We ran DFT-PBE on beta-MoGe2 (space group I4/mmm) (+0.5% biaxial strain in the (001) plane) and found that its lowest optical phonon frequency at Γ (imaginary shown as negative) is 171.0 cm-1.

We ran HSE06@PBE on Ba2ZrSnO6 (space group P4/mmm) (+3.6% biaxial strain in the (110) plane) and found that its theoretical band-gap energy is 4.60 eV. As measured, unstrained BaZr0.5Sn0.5O3 (alloy, Pm-3m) has a band gap of 4.2 eV (UV-vis diffuse reflectance at room temperature).

When CaMnSb₂ (space group #129) is calculated with DFT-PBE, the unit cell dimension a is 4.334 Å and the unit cell dimension c is 10.85 Å.

We ran DFT-r2SCAN on RbFeF4 (space group P4/mmm) (+1% biaxial strain in the (001) plane) and found that its magnetization M is 0.00 μB per atom.

We ran PBE+D3(BJ) on GeSSe (space group #156) and found that its lowest optical phonon frequency at Γ (imaginary shown as negative) is 22.90 cm-1.

We ran DFT-PBEsol on CdAl2O4 (space group I-4) (at 4 GPa) and found that its average electron effective mass is 0.36 mₑ.

When Fe₂PdZn (space group #123) is calculated with SevenNet-0 (machine-learned potential) (remark: not the ground state), the average volume per atom is 13.9 Å3/atom.

We ran DFT-PBE on Zr3CN2 (space group C2/m) (+3% uniaxial strain along [100]) and found that its unit cell dimension a is 17.52 Å, its lattice parameter b is 3.259 Å, its unit cell dimension c is 5.650 Å, its mass per unit volume is 6.871 g cm⁻³, its average nearest-neighbor distance is 2.306 Å and its shortest center-to-vertex distance in the C coordination polyhedron is 2.294 Å.

We ran DFT-PBE on In₅P₄As (space group #119) ((001) in-plane biaxial strain of -0.75%) and found that its strain component in the direction normal to (001) is 0.786 %.

We ran PET-OMat-S+D3(BJ) (machine-learned potential) on Cs₃Cl₂Br (space group #71) and found that its average volume per atom is 44.3 Å3/atom.

We ran PET-OMat-S (machine-learned potential) on hcp Zn (space group #194) and found that its lowest optical phonon frequency at Γ (imaginary shown as negative) is 65.22 cm-1.

When α-NaFeO2-type SrHfN₂ (space group #166) is calculated with AM05, the average volume per atom is 14.1 Å3/atom.

When GeSi2 (space group I-4m2) is calculated with GFN1-xTB (tight binding), the average volume per atom is 22.7 Å3/atom.

When Fe₂CoPt (space group #47) (with the lattice vectors of Fe₂CoNi) is calculated with DFT-PBE, the magnetization M is 1.31 μB per atom.

When MnNF (space group #31) (+1% [001] uniaxial strain) is calculated with DFT-PBEsol, the maximum distance from F to its first-shell neighbors is 2.183 Å and the average transverse strain is -0.195 %.

When ZrNbO₄ (space group #4) is calculated with DFT (LDA), the average of the 7 shortest interatomic distances from the Nb site is 2.086 Å.

When Pt₃Ni₃Si₂ (space group #47) is calculated with PET-OMat-S (machine-learned potential), the B0 is 221 GPa.

When HfTiGe2 (space group Pmma) (+2% biaxial strain in the (001) plane) is calculated with DFT-PBEsol, the average volume per atom is 17.1 Å3/atom.

We ran SevenNet-l3i5 (machine-learned potential) on OsAgS₃ (space group #161) ((0001) in-plane biaxial strain of -2%) and found that its average volume per atom is 18.1 Å3/atom.

When α-Cr is calculated with revPBE (remark: doubtful), the B0 is 249 GPa. When Cr (Im-3m) is measured, the bulk modulus is 160 GPa (bcc).

We ran DFT-PBE on GeSb₂S₄ (space group #119) (remark: doubtful: it includes the strain energy of another functional's geometry) and found that its ΔEf is -0.15 eV/atom.

We ran PBE+D3(BJ) on ZnSiBi₂ (space group #122) and found that its theoretical band-gap energy is 0.00 eV.

When MgTiO₃ (space group #148) (with the lattice vectors of CdTiO₃) is calculated with DFT-PBEsol (remark: doubtful), the hole effective mass (harmonic mean over directions) is 2.678 mₑ.

We ran RPBE on Cs₂TlLaCl₆ (space group #225) and found that its hole effective mass (harmonic mean over directions) is 0.644 mₑ.

We ran PBE+D3(BJ) on W₂MoReS₈ (space group #187) ((0001) in-plane biaxial strain of +1%) and found that its strain component in the direction normal to (0001) is -0.463 %.

We ran DFT-PBE on InAlO₃ (space group #161) (remark: doubtful) and found that its hole effective mass (harmonic mean over directions) is 2.667 mₑ.

When Cd₅HgZn₂Se₈ (space group #156) is calculated with Stillinger-Weber (force field), the polycrystalline shear modulus in the Voigt-Reuss-Hill approximation is 28.49 GPa, the Hill-averaged Young's modulus is 73.18 GPa, the elastic stiffness c11 is 102.1 GPa, the elastic stiffness c12 is 39.43 GPa, the elastic stiffness c13 is 33.02 GPa and the elastic stiffness c33 is 94.82 GPa.

When BN (space group P-6m2) is calculated with PET-OMAD-S (machine-learned potential), the ΔEf is 1.10 eV/atom. As measured, BN (hexagonal, P63/mmc) has a formation enthalpy of -254.4 kJ/mol, or -1.318 eV/atom (298 K).

When SiSn (space group #186) is calculated with DFT-PBE, the theoretical band-gap energy is 0.36 eV.

We ran DFT (LDA) on Ge₂Ga₂Te₅ (space group #164) (with the lattice vectors of Ge₂Sb₂Te₅) and found that its electronic density of states at the Fermi level N(EF) is 0.429 states/eV per atom.

When CuFe2S4 (space group Fd-3m) (at 1.5 GPa) is calculated with DFT-PBEsol, the electronic density of states near the Fermi level (within about 0.4 eV) is 0.937 states/eV per atom and the spin polarization ratio near the Fermi energy is -52.96 %.

We ran DFT-PBE on Hf2ZrNbO8 (space group P-4m2) (+0.75% uniaxial strain along [110]) and found that its elastic strain energy is 0.691 meV atom⁻¹ and its σ_uniaxial (tensile > 0) is 2.857 GPa.